DFT results

[RPBE] ZrTaSi4 in F222: density of states within about 0.4 eV of the Fermi level = 0.241 states/eV per atom
[BLYP] TiSiO4 in Pmn2_1, As at the O position (As_O) (next to 1 Si and 2 Ti), 6.25% As substitution (remark: doubtful): net spin moment of the cell = 0.202 μB, largest spin moment on one atom = 0.089 μB
[HSE06@PBE] zinc blende InP(110) surface, 10.4 Å thick: ionization energy = 5.57 eV; vs observed: ionisation energy 5.69 eV ((110) face, photoelectric threshold)
[PET-OMat-S (machine-learned potential)] MgHgTe2 in P-4m2: volume = 35.6 Å³/atom
[DFT-PBE] Ag, (0001) slab, about 7 Å thick, with cobalt in place of the outermost silver: mean distance to the nearest neighbour = 2.721 Å, height between the outermost atoms = 4.261 Å, distance from a replaced site to the nearest atom of the rest of the film = 2.721 Å
[DFT-PBEsol] alpha-Bi2Pd in C2/m: volume = 25.1 Å³/atom; vs observed: volume 24.95 Å³/atom (diffraction)
[HSE06@PBE] β-GaAlO3(100) surface, 17.7 Å thick: calculated band gap = 4.76 eV; vs observed: GaAlO3 (alloy, R-3c): band gap 6.45 eV (film, XPS energy-loss onset)
[HSE06@PBE] MoSeTe in P-6m2, neutral Se-on-Te antisite defect (Se_Te), 24 atoms per supercell: calculated widest gap near the Fermi level = 0.993 eV, calculated gap between filled and empty levels = 0.993 eV